crystal & space group & system & functional & remark & result & expt. \\
\hline
cubic Laves phase HfW$_{2}$ & - & - & DFT (r2SCAN) & - & V/N 18 Å³/atom & volume 18.08 Å³/atom (diffraction) \\
AgF$_{18}$Nb$_{3}$ & R-3, rhombohedral & - & r2SCAN+rVV10 & - & formation energy from the elements -2.9 eV/atom & - \\
As$_{3}$BiO$_{20}$V$_{4}$ & P-4, tetragonal & - & r2SCAN+rVV10 & - & bulk modulus B$_{0}$ 51 GPa & - \\
Te$_{8}$V$_{9}$ & P3m1, trigonal & - & DFT (r2SCAN) & - & formation energy from the elements -0.5 eV/atom & - \\
C$_{4}$O$_{2}$Ti$_{5}$ & P-3m1, trigonal & - & DFT (r2SCAN) & - & mass per unit volume 4.56 g/cm³; energy above the convex hull of competing phases 96 meV atom⁻¹; energy of cohesion 6.97 eV/atom; N(E$_{F}$) 0.10 per eV per atom & - \\
B$_{2}$BeO$_{4}$ & I-4, tetragonal & (102) slab & DFT (r2SCAN) & - & surface energy γ 1.4 J m-2 & - \\
Ti3W3Be4Si2 & Amm2 & (104) surface & DFT (r2SCAN) & - & surface energy γ 3.0 J m-2 & - \\
Bi2ZnO4 & P4/ncc & (001) surface & DFT (r2SCAN) & - & surface energy γ 0.4 J m-2 & - \\
O$_{6}$ThTi$_{2}$ & P-31m, trigonal & O vacancy (VO) & r2SCAN, against HSE06's band edges & - & oxygen vacancy donor level below the conduction band minimum 0.94 eV; energy separation between the deepest defect level and the nearest band edge 1.09 eV & - \\
MoSi2N4 & P63/mmc & - & DFT (r2SCAN) & - & magnetization M 0.0 Bohr magnetons per atom & - \\
CrO$_{3}$Pm & Pnma, orthorhombic & H interstitial defect (H$_{i}$) & DFT (r2SCAN) & 4f moments left out & E$_{bind}$ (single H interstitial) -2.56 eV; volume occupied by a single inserted H atom 8.7 Å3; change in the cell's net magnetic moment due to a single hydrogen interstitial 1 μB & - \\
BCsGe$_{4}$Se$_{10}$ & I-4, tetragonal & - & hybrid DFT (HSE06) & - & calculated band-gap energy 2.7 eV & - \\
Sb$_{2}$Se$_{3}$Te & P2$_{1}$/m, monoclinic & - & r2SCAN+rVV10 & - & magnetization M 0.0 Bohr magnetons per atom & - \\
HfO$_{4}$Rb$_{2}$ & C2/c, monoclinic & - & PBE0 & - & formation energy from the elements -2.2 eV/atom & - \\
purple plague (Al$_{2}$Au) & Fm-3m, cubic & (110) slab & DFT (PBEsol) & - & surface energy γ 1.3 J m-2 & - \\
Li2Ca6Mg3ZrS12 & C2 & (20-5) surface & r2SCAN+rVV10 & - & surface energy γ 0.7 J m-2 & - \\
Ge$_{2}$Hf$_{13}$N$_{12}$ & R-3m, rhombohedral & - & DFT (r2SCAN) & - & modulus of elasticity in shear 157 GPa; modulus of elasticity 388 GPa & - \\
Ba$_{4}$Ir$_{6}$O$_{19}$ & I23, cubic & - & hybrid DFT (HSE06) & - & calculated smallest direct gap 0.70 eV & - \\
CaMg3O4 & R-3m & - & DFT (r2SCAN) & - & mass per unit volume 3.54 g/cm³; energy above the convex hull of competing phases 74 meV atom⁻¹; energy of cohesion 5.28 eV/atom & - \\
Ga$_{2}$O$_{3}$ & Pnma, orthorhombic & - & HSE06 with spin-orbit coupling & - & calculated band-gap energy 4.3 eV & Ga2O3 (monoclinic, C2/m): band gap 4.9 eV \\
Fe$_{3}$Mo$_{3}$P$_{2}$Si & P-62m, hexagonal & - & DFT (r2SCAN) & - & largest site-resolved magnetic moment 2.15 μB; volume magnetization μ$_{0M}$ 0.00 T; Fermi-level spin polarization magnitude 0.00 %; E(lowest non-FM order) − E(FM) -58 meV per magnetic atom & - \\
Bi$_{6}$K$_{5}$Te$_{12}$ & R-3m, rhombohedral & - & r2SCAN+rVV10 & - & formation energy from the elements -0.6 eV/atom & - \\
AuCu$_{16}$La$_{7}$O$_{32}$ & P1, triclinic & - & r2SCAN+U & - & V/N 12 Å³/atom & - \\
BiCu2AsS4 & Pmn21 & - & r2SCAN+D4 & - & mass per unit volume 5.54 g/cm³; energy above the convex hull of competing phases 68 meV atom⁻¹ & - \\
C$_{4}$Nb$_{3}$Ta$_{5}$ & Pm, monoclinic & - & DFT (r2SCAN) & - & V/N 14 Å³/atom & - \\
Fe4Sb5Te3 & P1 & - & DFT (r2SCAN) & - & modulus of elasticity in shear 53 GPa; modulus of elasticity 122 GPa & - \\
C$_{2}$GdKO$_{6}$ & Pmc2$_{1}$, orthorhombic & - & DFT (r2SCAN) & - & V/N 13 Å³/atom & - \\
CaO$_{12}$Sn$_{3}$Ti$_{4}$ & P-1, triclinic & - & DFT (PBEsol) & - & formation energy from the elements -2.6 eV/atom & - \\
Ni$_{6}$SbSn & P4/mmm, tetragonal & (112) slab, no spin & DFT (r2SCAN) & - & electron work function 4.7 eV & - \\
Al$_{2}$LiMg$_{15}$Te$_{18}$ & P-1, triclinic & - & DFT (r2SCAN) & - & modulus of elasticity in shear 12 GPa; modulus of elasticity 33 GPa & - \\
Ir$_{2}$O$_{6}$Sc & P-31m, trigonal & - & DFT (r2SCAN) & - & V/N 11 Å³/atom & - \\
Ac3AgSiSe7 & P63 & - & r2SCAN+rVV10, without spin-orbit coupling, at 300 K & - & DOS effective mass of electrons m$_{de}$ 1.36 m_0; density of states effective mass of holes m$_{dh}$ 2.53 m_0 & - \\